DFT results

[MACE-MPA-0 (machine-learned potential)] La2RuGaO6 (space group I4/m, No. 87) (remark: without LO-TO splitting): maximum zone-center phonon frequency (no LO-TO splitting) = 622 cm⁻¹
[GGA-PBEsol] MgSiO3 (space group Imm2), started as Imm2: lowest Γ-point phonon frequency excluding acoustic modes (imaginary reported as negative) = 175.3 cm⁻¹, mean electronic dielectric constant ε_∞ = 3.343, n_avg (long-wavelength limit, mean over directions) = 1.828; vs observed: MgSiO3 (Pbca): electronic permittivity 2.76 (along a, 60 K, polarised infrared reflectance); MgSiO3 (clinoenstatite, P21/c): refractive index 1.66 (at 589 nm)
[PET-OMat-S (machine-learned potential)] ordered W0.5Mo0.5Co3 (space group P-6m2, No. 187), uniaxially strained by -2% along [0001]: V/N = 11.4 A^3/atom
[PBE+U] Ba4TiV2O10 (space group I4/mmm, No. 139): V/N = 14.1 A^3/atom